Calculated properties

With DFT (r2SCAN), we obtain for IrPd2Al2Pb (P4/mmm) a cell volume per atom of 16.1 Å³/atom.

Calculations on PdCd7Hg8O16 (P-1, triclinic) with hybrid DFT (HSE06) yield a cell volume per atom of 16.4 Å³/atom.

Calculations on ZnAlSbTe (P2221) with DFT (r2SCAN) yield a cell volume per atom of 29.1 Å³/atom.

With DFT (r2SCAN), we obtain for Ta7Ni3O20 (Cmmm, orthorhombic) a cell volume per atom of 11.3 Å³/atom.

With hybrid DFT (HSE06), we obtain for Pb2BaF6 (I4/mmm, tetragonal) a cell volume per atom of 18.3 Å³/atom.

With HSEsol, we obtain for SnBe8Mg3Te12 (P1, triclinic) a cell volume per atom of 25.5 Å³/atom.

With DFT (r2SCAN), we obtain for Ba2Na2CsH5Br2 (I4/mmm, tetragonal) a cell volume per atom of 22.4 Å³/atom.

With DFT (r2SCAN), we obtain for CsZr2As3O12 (P213, cubic) a cell volume per atom of 16.8 Å³/atom.

With DFT (r2SCAN), we obtain for Cu2TlSe2 (I4/mmm, tetragonal) a cell volume per atom of 21.3 Å³/atom.

With DFT (r2SCAN), we obtain for Li2SrCaGa2N4 (P21/c) a cell volume per atom of 12.4 Å³/atom.

Calculations on orthorhombic WP2 with DFT (r2SCAN) yield a cell volume per atom of 14.8 Å³/atom. Experiment gives WP2 (Cmc21) a volume of 14.64 Å³/atom (diffraction).

Calculations on Ra4Sb3 (I-43d) with DFT (PBEsol) yield a cell volume per atom of 42.8 Å³/atom.